Calculated properties

Compound & Space group & Case & Method & Remark & Result & expt. \\
\hline
BaScAu & P4/nmm, #129 & substitutional Hf impurity at the Sc site (Hf$_\text{Sc}$), 1-in-8 replacement & r²SCAN+SOC & - & density of states within about 0.4 eV of the Fermi level 1.155 states/eV per atom & - \\
VPt8 & I4/mmm & (110) surface, 17.6 Å film & r2SCAN & - & surface energy 1.88 J/m2 & - \\
Nb7Fe6 & R-3m & (10-11) surface, 4.2 Å film & PBEsol+DMFT & - & largest lasting moment of a d shell in the paramagnet 1.887 μB; largest instantaneous moment of a d shell 2.422 μB; mass enhancement of the quasiparticles 3.110 & - \\
LiCe2O3H & Immm & - & r2SCAN & - & density of states within about 0.2 eV of the Fermi level 0.637 states/eV per atom; spin polarisation near the Fermi level 89.37 %; largest spin moment on one atom 0.886 μB & - \\
WCr & Imma, #74 & - & HISS+SOC & - & density of states within about 0.2 eV of the Fermi level 0.319 states/eV per atom; mean Fermi velocity 6.303 10⁵ m/s & - \\
Ti$_3$Nb$_2$Ru$_5$ & P2/m, #10 & (110) slab, thickness t = 8.4 Å & r2SCAN & - & work function 3.72 eV & - \\
La$_4$Si$_3$ & I$\bar{4}$3d, #220 & substitutional Ca impurity at the La site (Ca$_\text{La}$), doped with 6.25% calcium & PBEsol & doubtful & density of states within about 0.4 eV of the Fermi level 0.707 states/eV per atom & - \\
ScAu & Pm-3m & - & PBEsol & - & volume 18.9 Å³/atom & volume = 19.14 Å³/atom (diffraction) \\
Ca$_2$MgO$_3$ & P$\bar{3}$m1, #164 & substitutional S impurity at the O site (S$_\text{O}$) (next to 3 Ca and 3 Mg), 1-in-12 replacement & evGW0@PBEsol & - & calculated widest gap near the Fermi level 5.836 eV; calculated gap between filled and empty levels 5.836 eV & - \\
tetragonal SrTiO$_3$ & I4/mcm, #140 & substitutional Mg impurity at the Ti site (Mg$_\text{Ti}$), 1-in-8 replacement & HSE06 & doubtful: the moment doesn't fit the electron count, so bands are partly filled on this k-mesh & calculated widest gap near the Fermi level 3.041 eV; calculated gap between filled and empty levels 0.000 eV; net spin moment of the cell 1.5 μB; largest spin moment on one atom 0.096 μB & undoped SrTiO3 (perovskite, I4/mcm): band gap = 3.26 eV (single crystal, 3 K, optical absorption) \\
Sc$_4$BBrCl$_4$ & C2/m, #12 & (010) slab, thickness t = 5.3 Å & HSEsol & - & work function 2.52 eV & - \\
La$_5$Sn$_3$Br & P6$_3$/mcm, #193 & neutral Sn monovacancy (V$_\text{Sn}$), 36-atom supercell, elemental reference states & HSE06 & doubtful: it includes the strain energy of another functional's geometry & defect formation energy 3.35 eV & - \\
SrCd$_2$Ge$_2$ & I4/mmm, #139 & substitutional Al impurity at the Ge site (Al$_\text{Ge}$), 1-in-10 replacement & PBEsol & - & substitution energy 0.07 eV & - \\
Ca$_3$Al$_2$As$_4$ & C2/c, #15 & - & r²SCAN0 & - & calculated widest gap near the Fermi level 2.588 eV; calculated gap between filled and empty levels 2.588 eV & - \\
Li$_2$GeF$_6$ & P4$_2$/mnm, #136 & (100) slab, thickness t = 9.2 Å & PBEsol & - & surface energy 0.81 J/m2 & - \\
CrB$_4$ & Pnnm, #58 & (001) slab, thickness t = 5.7 Å & LDA & - & density of states within about 0.2 eV of the Fermi level 0.499 states/eV per atom & - \\
FeRh$_2$Al$_3$ & P4/mmm, #123 & neutral Fe monovacancy (V$_\text{Fe}$), 24-atom supercell, elemental reference states & PBEsol & - & defect formation energy 1.06 eV & - \\
InCu$_{4}$Tb & No. 216 & Pd substitutional on Cu, 1 in 16 & SevenNet-l3i5 (machine-learned potential) & - & substitution energy -0.96 eV & - \\
CsSrBi & P4/nmm, #129 & - & MACE-MPA-0+D3(BJ) (machine-learned potential) & - & lowest optical phonon at the zone centre (negative if imaginary) 38.96 cm⁻¹ & - \\
epsilon1-Cu$_3$Ge & Pmmn, #59 & (100) slab, thickness t = 6.2 Å & PBEsol & - & surface energy 1.19 J/m2 & - \\
Mg$_3$TiCo$_3$Rh & I2$_1$2$_1$2$_1$, #24 & - & PBEsol & - & energy of formation -0.14 eV/atom & - \\
ordered Al$_{0.25}$In$_{0.75}$O & Amm2, #38 & - & B3PW91 & - & energy of mixing from InO and AlO in the I4/mmm structure -17.37 meV/atom & - \\
Bi$_2$SSe$_2$ & Pnma, #62 & - & SevenNet-l3i5 (machine-learned potential) & - & energy of formation -0.35 eV/atom & - \\
W$_7$Cr$_6$ & R$\bar{3}$m, #166 & (10$\bar{1}$1) slab, thickness t = 12.4 Å & PBEsol & - & density of states within about 0.2 eV of the Fermi level 1.037 states/eV per atom & - \\